DFT results

* Co3 Ga4 Mn1 in P4/mmm: Meep, on r²SCAN contrast for dense lines and spaces on the mask 95.1 %, two-pitch best-focus delta of the mask 5.3 nm
* (1-10) O7 Pb4 Rb2 surface in P-1: r²SCAN E_surf 0.47 J/m^2
* luzonite-type InGa3P4: r²SCANh formation energy per atom -0.49 eV atom⁻¹
* PbFCl-type BaHCl: HSE average volume per atom 23.4 Å^3/atom; vs measured: volume = 23.32 Å³/atom (diffraction)